DFT results

[r²SCAN+rVV10] orthorhombic Rb₄LiSc₂CuP₄ (space group Pmm2): formation energy = -0.59 eV/atom
[r²SCAN] monoclinic K₂Th₂O₅ (space group C2/m): formation energy = -3.16 eV/atom
[r²SCAN+rVV10] cubic Mg₄Al₆Te₁₃ (space group I4̄3m): formation energy = -0.57 eV/atom
[r²SCAN] trigonal Au₂Ti₈N₉ (space group P3̄m1): formation energy = -1.59 eV/atom
[r²SCAN] hexagonal Zr₃GeC₂ (space group P6₃/mmc): formation energy = -0.97 eV/atom
[r²SCAN] tetragonal ThV₂Si₂N (space group P4/mmm): formation energy = -0.97 eV/atom
[r²SCAN+rVV10] rhombohedral ZnAlPSe (space group R3m): formation energy = -0.77 eV/atom
[r²SCAN] orthorhombic MnAl₂O₅ (space group Cmcm): formation energy = -2.77 eV/atom
[r²SCAN+U] orthorhombic CaNiFeO(PO₄)₂ (space group Pnma): formation energy = -2.32 eV/atom
[rev-vdW-DF2] R-Nb2O5 (space group C2/m): formation energy = -2.79 eV/atom; vs experimental value: Nb2O5 (phase not stated): formation enthalpy -463.2 kcal/mol (298 K)
[PBEsol] hexagonal Pt₃Sn (space group P6̄m2): formation energy = -0.34 eV/atom; vs experimental value: Pt3Sn (Pm-3m): formation enthalpy -200 kJ/mol (give or take 0.022, at 298 K, by direct calorimetry)
[r²SCAN] cubic Y₈N₇F (space group Fm3̄m): formation energy = -2.07 eV/atom